crystal  symmetry  case  method  remark  result  experiment
Ge2SeS  P21/m  -  r²SCAN  -  S rms vibrational amplitude per axis at 0 K 5.5 pm; S rms vibrational amplitude per axis at 300 K 11.8 pm; Ge rms vibrational amplitude per axis at 0 K 4.9 pm; Ge rms vibrational amplitude per axis at 300 K 12.5 pm; Se rms vibrational amplitude per axis at 0 K 4.6 pm; Se rms vibrational amplitude per axis at 300 K 11.9 pm  -
CsLi<sub>2</sub>Cl<sub>3</sub>  Pbcn, No. 60  valence-band holes  HSE06+SOC  -  Seebeck coefficient α for a doping density of 1e+18/cm³ at 600 K 775 μV K⁻¹; Seebeck coefficient α for a doping density of 1e+19/cm³ at 600 K 577 μV K⁻¹; Seebeck coefficient α for a doping density of 1e+20/cm³ at 600 K 379 μV K⁻¹; Seebeck coefficient α for a doping density of 1e+21/cm³ at 600 K 192 μV K⁻¹  -
SrMgB<sub>2</sub>O<sub>5</sub>  P2<sub>1</sub>/c, No. 14  -  r²SCAN  -  energy above the convex hull 0.0 meV/atom; E<sub>coh</sub> per atom 6.29 eV per atom; crystallographic density D<sub>x</sub> 3.50 g cm⁻³  density 3.499 g/cm³ (calculated from X-ray cell, X-ray diffraction)
CuScSb<sub>2</sub>S<sub>5</sub>  Cmc2<sub>1</sub>, No. 36  -  r2SCAN+SOC  The undoped crystal's own electrons and holes change the coefficient by 10 μV/K or more up to 10¹⁸ per cm³ at 900 K, and the second set's often at heavier doping and lower temperature too. Those values hang on the gap, and on giving electrons and holes the same relaxation time. r2SCAN usually makes a gap too narrow. HSE06 gives these bands a gap of 1.53 eV  undoped Seebeck coefficient at 600 K -429 μV K⁻¹; undoped Seebeck coefficient at 900 K -332 μV K⁻¹  -
LiIO<sub>4</sub>  P2<sub>1</sub>/c, No. 14  -  r²SCAN  -  average volume per atom 14.4 Å3/atom  volume 14.40 Å³/atom (diffraction)
double perovskite Ca<sub>2</sub>CrSbO<sub>6</sub>  -  -  r2SCAN+U and HSE06  -  highest LO frequency of the IR-active modes 766 cm⁻¹  -
ordered Hg<sub>0.75</sub>Zn<sub>0.25</sub>S  P-43m, No. 215  -  r2SCAN+rVV10  without LO-TO splitting  highest-frequency Γ mode without LO–TO splitting 300 cm⁻¹  -
ordered CuGa<sub>0.5</sub>Al<sub>0.5</sub>Te<sub>2</sub>  I-42m, No. 121  -  r2SCAN+SOC  The undoped crystal's own electrons and holes change the coefficient by 10 μV/K or more up to 10¹⁸ per cm³ at 600 K and up to 10¹⁹ at 900 K, and the second set's often at heavier doping and lower temperature too. Those values, of which some even have their sign reversed, hang on the gap, and on giving electrons and holes the same relaxation time. r2SCAN usually makes a gap too narrow. HSE06 gives these bands a gap of 0.88 eV  intrinsic S<sub>aa</sub>(300 K) -269 μV K⁻¹; intrinsic S<sub>aa</sub>(600 K) -177 μV K⁻¹; intrinsic S<sub>aa</sub>(900 K) -134 μV K⁻¹; Seebeck coefficient along c at zero doping and T = 300 K -214 μV K⁻¹; Seebeck coefficient along c at zero doping and T = 600 K -94 μV K⁻¹; Seebeck coefficient along c at zero doping and T = 900 K -44 μV K⁻¹  -